{"compound": "GaAlP2", "space_group": "P-4m2", "method": "WC", "volume [Å³/atom]": 20.5}
{"compound": "NiTi2", "space_group": "Fm-3m", "method": "PBEsol", "lattice constant a [Å]": 5.765, "density [g/cm³]": 5.354, "mean distance to the nearest neighbour [Å]": 2.496, "shortest distance between two atoms [Å]": 2.496}
{"compound": "Zn4SeS3", "space_group": "Cm", "method": "Stillinger-Weber (force field)", "energy of mixing from ZnSe and ZnS in the P63mc structure [meV/atom]": 11.61}
{"compound": "θ-Al2O3", "space_group": "C2/m", "system": "(001) surface, 10.9 Å film", "method": "PBE", "remark": "doubtful: it includes the strain energy of another functional's geometry", "surface energy [J/m2]": 1.78, "measured": "Al2O3 (phase not stated): mean surface energy 0.905 J/m² (polycrystal)"}
{"compound": "Na2TaNbO6", "space_group": "Fm-3m", "method": "PBEsol", "formation energy [eV/atom]": -2.63}
{"compound": "6R-CaSi2", "space_group": "R-3m", "system": "La substituting for Ca, 1 in 8", "method": "PBEsol", "remark": "doubtful: it includes the strain energy of another functional's geometry", "substitution energy [eV]": -0.20}
{"compound": "CuCo2S4", "space_group": "Fd-3m", "system": "P_S defect, with 12.5% phosphorus", "method": "RPBE", "density of states within about 0.4 eV of the Fermi level [states/eV per atom]": 0.541}
{"compound": "Mg2ScGa3O8", "space_group": "Cm", "system": "Al_Ga defect (site 3 of 3), 1 of 6 replaced", "method": "PET-OMat-S (machine-learned potential)", "substitution energy [eV]": -2.99}
{"compound": "PtIn2", "space_group": "Fm-3m", "system": "(111) surface, 7.5 Å film", "method": "PBEsol", "surface energy [J/m2]": 0.98}
{"compound": "3R-MoSe2", "space_group": "R3m", "system": "sheet, 1 layer", "method": "rev-vdW-DF2", "calculated band gap [eV]": 1.57, "measured": "MoSe2 (3-layer polytype, R3m): optical gap 1.4 eV (nanostructure, 2 layers, 4 K, photoluminescence)"}
{"compound": "Al4PAsSb2", "space_group": "P1", "system": "neutral Sb_P defect, 32 atoms/cell", "method": "WC", "calculated gap between filled and empty levels [eV]": 0.559}
{"compound": "Ge2Sc2Se5", "space_group": "P-3m1", "method": "HSE06", "calculated band gap [eV]": 1.20}